Formula; Symmetry; Case; lab value; Functional; Remark; Highest zone-center phonon [cm⁻¹]
4H-ZnS; -; initially P63mc; ZnS (F-43m): highest zone-centre phonon 277 cm⁻¹ (Raman scattering at room temperature); r²SCAN; without LO-TO splitting; 340
Hf3ZrSe8; P-4m2; -; -; MACE-MPA-0 (machine-learned potential); without LO-TO splitting; 212